PET-OMAD-S (machine-learned potential) run on AlGaRu2 (Fm-3m, #225), on the lattice of Co2GaAl (remark: without LO-TO splitting) finished: highest optical phonon frequency at Γ = 426 cm-1
HSE run on InNi2PdSb (P3m1, #156) (remark: without LO-TO splitting) finished: highest optical phonon frequency at Γ = 272 cm-1
HSE12s run on In3Ti (I4/mmm, #139) (remark: without LO-TO splitting) finished: highest optical phonon frequency at Γ = 201 cm-1
GGA-PBEsol run on AgHfMgZr (P4mm, #99) (remark: without LO-TO splitting) finished: highest optical phonon frequency at Γ = 228 cm-1
BKS (force field) run on pyrite-type silica, at 6 GPa (remark: without LO-TO splitting) finished: highest optical phonon frequency at Γ = 1119 cm-1 [observed: SiO2 (rutile (stishovite), P42/mnm) at ambient pressure: highest zone-centre phonon = 967 cm⁻¹ (Raman scattering)]
MACE-MPA-0 (machine-learned potential) run on 2H-AlAuO2 (remark: without LO-TO splitting) finished: highest optical phonon frequency at Γ = 648 cm-1
GGA-PBEsol run on PSb3Ti4 (Cmmm, #65) (remark: without LO-TO splitting) finished: highest optical phonon frequency at Γ = 445 cm-1
LDA run on C2HgN2S2 (C2/m, #12), at 2 GPa (remark: without LO-TO splitting) finished: highest optical phonon frequency at Γ = 2102 cm-1 [observed: C2HgN2S2 (C2/m) at ambient pressure: highest zone-centre phonon = 2112 cm⁻¹ (Raman spectroscopy)]
GGA-PBEsol run on Ta3Ti2 (C2/m, #12) (remark: without LO-TO splitting) finished: highest optical phonon frequency at Γ = 206 cm-1
GGA-PBEsol run on Ag2BaGeSSe3 (P1, #1), -2% uniaxial strain along [100] (remark: without LO-TO splitting) finished: highest optical phonon frequency at Γ = 368 cm-1
PET-OMAD-S (machine-learned potential) run on CSi3Sn2 (Imm2, #44), +1.5% biaxial strain in the (100) plane (remark: without LO-TO splitting) finished: highest optical phonon frequency at Γ = 522 cm-1
r²SCAN run on Ag4Sb2Sr (R-3m, #166) (remark: without LO-TO splitting) finished: highest optical phonon frequency at Γ = 140 cm-1